First-principles data

## Pd3Li2B [P4_332]
HSEsol results
V/N: 12.6 Å^3/atom
lab value: volume = 12.83 Å³/atom (diffraction)

## ceria (cerium(IV) oxide) [Fm-3m]
PBE0 results
elastic stiffness coefficient c33: 403 GPa
elastic stiffness coefficient c44: 55.7 GPa
elastic stiffness coefficient c66: 55.7 GPa
lab value: C44 = 60 GPa (Brillouin scattering)

## bcc vanadium
rev-vdW-DF2 results
cell length a: 2.974 Å
lab value: a = 3.027 Å (298 K)

## chalcopyrite cadmium germanium arsenide
PBEsol, at 300 K with vibrations, on the crystal relaxed again in that results
V/N: 25.1 Å^3/atom

## tongbaite (chrome carbide)
AM05 results
elastic stiffness coefficient c33: 548 GPa
elastic stiffness coefficient c44: 258 GPa
elastic stiffness coefficient c66: 269 GPa

## Ag7AsS6 [P2_13]
SCAN results
V/N: 20.5 Å^3/atom
lab value: volume = 20.52 Å³/atom (diffraction)

## matlockite-type lanthanum oxychloride
B3LYP results
V/N: 20.4 Å^3/atom
lab value: volume = 19.46 Å³/atom (diffraction)

## zero-dimensional perovskite Cs4PbBr6 [R-3c]
r2SCANh results
formation energy: -1.83 eV per atom

## Co3Lu [R-3m], at the r2SCAN geometry
RPA results
remark: from ferromagnetic hcp Co
formation energy: -0.16 eV per atom

## NiLa3 [Pnma]
PBE+D3 results
V/N: 28.5 Å^3/atom

## pyrophanite (manganese(II) titanate) [R-3]
PBE0 results
spin contribution to the Mn magnetic moment: 4.17 Bohr magnetons
lab value: ordered moment = 4.55 μB (powder, for Mn, 4.2 K, neutron diffraction)

## Ba6SbB3S12 [P2_1/c]
BEEF-vdW results
cell length a: 13.119 Å
b-axis length: 21.360 Å
lattice parameter c: 8.612 Å
∠(a, c): 102.15 deg

## C15 Fe2Zr
HSE06 results
formation energy: -0.15 eV per atom
lab value: formation enthalpy = -75 kJ/mol

## AgTaO3 [R3c], on the r2SCAN structure
LC-ωPBE results
theoretical smallest direct band-gap energy E_g,dir: 8.83 eV

## cesium silver antimony chloride double perovskite
RPBE results
theoretical smallest direct band-gap energy E_g,dir: 2.44 eV

## ZnEu2Ge2OS6 [P-42_1m]
rev-vdW-DF2 results
remark: in its own antiferromagnetic order
magnetic moment: 0.00 μ_B/atom